DFT results

Crystal & Space group & System & Functional & Remark & Bulk modulus [GPa] & measured \\
\hline
TiV2CrN4 & Cmmm & - & PET-OMat-S (machine-learned potential) & - & 263 & - \\
Cu$_{7}$Cd & #225 & - & PBEsol & - & 150 & - \\
Hg$_{3}$S$_{2}$Se & #160 & - & MACE-MPA-0 (machine-learned potential) & - & 45 & - \\
hexagonal dilithium peroxide & - & - & PBEsol & - & 77 & bulk modulus = 94.77 GPa (powder, synchrotron XRD in a diamond anvil cell to 57 GPa) \\
CaAgSn$_{2}$ & #129 & same cell size and shape as CaAgBi$_{2}$ & PET-MAD-S 1.6 (machine-learned potential) & - & 30 & - \\
NaNbO$_{2}$ & #187 & - & HISS+SOC & - & 168 & - \\
Fe$_{5}$CoNi$_{6}$ & #65 & - & PET-OMat-S (machine-learned potential) & - & 176 & - \\
Mn$_{4}$Ni$_{5}$ & #139 & - & MEAM (force field) & not the ground state & 162 & - \\
TlNiInF$_{6}$ & #149 & - & r2SCAN & - & 40 & - \\
Al$_{2}$CS & #122 & - & r2SCAN & - & 122 & - \\
MnFe$_{2}$Cd & #123 & - & PBEsol & - & 132 & - \\
Nb$_{3}$CrAl$_{2}$B$_{2}$ & #156 & same cell size and shape as Nb$_{3}$CrAl$_{2}$C$_{2}$ & PBEsol & - & 200 & - \\
Ba$_{4}$RhAg$_{3}$ & #166 & - & PBEsol & - & 33 & - \\
Cu$_{2}$CdHfSe$_{2}$Te$_{2}$ & #42 & - & PET-MAD-S 1.6 (machine-learned potential) & - & 56 & - \\
Cu$_{2}$AlBSe$_{4}$ & #82 & - & r2SCAN & - & 83 & - \\
RbInP & #12 & - & PBEsol & - & 29 & - \\
Zr2Sn2S7Se & P3m1 & - & PET-OMAD-S+D3(BJ) (machine-learned potential) & - & 46 & - \\
Sc$_{4}$ZrN$_{5}$ & #87 & - & r2SCAN & - & 224 & - \\
V$_{4}$TaC$_{5}$ & #87 & - & PET-OMat-S (machine-learned potential) & - & 277 & - \\
Mo$_{2}$Mn$_{3}$Al & #65 & - & PET-OMat-S (machine-learned potential) & - & 225 & - \\
BaCuAsF & P4/nmm & - & PBEsol & - & 64 & - \\
RhCo$_{3}$Ni$_{2}$Ga$_{6}$ & #139 & - & r2SCAN & doubtful & 177 & - \\
CoMo$_{2}$Ni$_{3}$GeSi$_{5}$ & #99 & - & MACE-MPA-0 (machine-learned potential) & - & 157 & - \\
ordered Cd$_{0.2}$Hg$_{0.2}$Zn$_{0.6}$Te & #160 & - & MACE-MPA-0 (machine-learned potential) & - & 40 & - \\
Nb$_{2}$Co$_{3}$Al & #123 & - & PET-OMat-S (machine-learned potential) & - & 187 & - \\
HT-TiPtGe & #62 & - & r2SCAN & - & 186 & - \\
ordered AgBS$_{1.5}$Se$_{0.5}$ & #1 & P1-ordered, unlike-pair fraction 42% & PET-OMat-S+D3(BJ) (machine-learned potential) & - & 88 & - \\
kotulskite (palladium monotelluride) & - & - & PBEsol & - & 117 & - \\
Hf3Ga2 & P4/mbm & on the lattice of Hf3Si2 & PBEsol & - & 167 & - \\
Ba$_{3}$ZnSe$_{4}$ & #167 & - & PBEsol & - & 39 & - \\
MnFe$_{2}$Al & #123 & - & r2SCAN & doubtful & 152 & - \\
SrLi$_{2}$Y$_{3}$S$_{6}$ & #12 & - & HSE06 & - & 58 & - \\